Experiment gives SrGeO3 (C2/c) a volume of 15.91 Å³/atom (293 K, diffraction). When cubic perovskite strontium germanate is calculated with r²SCAN, the volume per atom is 11.0 Å³ per atom.
We ran r2SCAN+rVV10 on cubic Al3O3N (No. 221) and found that its volume per atom is 8.3 Å³ per atom.
When tetragonal Cs13Fe4O17 (No. 79) is calculated with r2SCAN+U, the volume per atom is 23.3 Å³ per atom.
We ran HSE06 on CdHfO3 (Pnma) and found that its volume per atom is 12.5 Å³ per atom.
We ran r2SCAN+rVV10 on ArThSn2O4 (P4/mmm) and found that its volume per atom is 20.8 Å³ per atom.
We ran r2SCAN+rVV10 on Cs2CdPdCl6 (Fm-3m) and found that its volume per atom is 26.9 Å³ per atom.
When orthorhombic LiGe2N3 (No. 36) is calculated with r²SCAN, the volume per atom is 11.1 Å³ per atom.
We ran r²SCAN on rhombohedral KYO2 (No. 166) and found that its volume per atom is 16.0 Å³ per atom.
We ran r²SCAN on cubic Pb2ZnF6 (No. 225) and found that its volume per atom is 13.5 Å³ per atom.
In the lab, CsVO3 (Pbcm) shows a volume of 19.11 Å³/atom (diffraction). When orthorhombic caesium metavanadate (No. 57) is calculated with r²SCAN, the volume per atom is 19.4 Å³ per atom.
We ran r²SCAN on tetragonal lithium orthothiostannate (No. 121) and found that its volume per atom is 21.4 Å³ per atom.
Experiment gives CrTe (P63/mmc) a volume of 21.31 Å³/atom (diffraction). We ran r²SCAN on zinc-blende chromium monotelluride and found that its volume per atom is 30.4 Å³ per atom.
We ran r2SCAN+rVV10 on monoclinic U2O3Cl4 (No. 10) and found that its volume per atom is 24.2 Å³ per atom.
When triclinic Tl3HgTeO5 (No. 2) is calculated with r2SCAN+rVV10, the volume per atom is 19.1 Å³ per atom.
When monoclinic NaMn3O4 (No. 12) is calculated with r²SCAN, the volume per atom is 10.8 Å³ per atom.
We ran PBE on SrPdZn (Pnma) and found that its volume per atom is 22.9 Å³ per atom.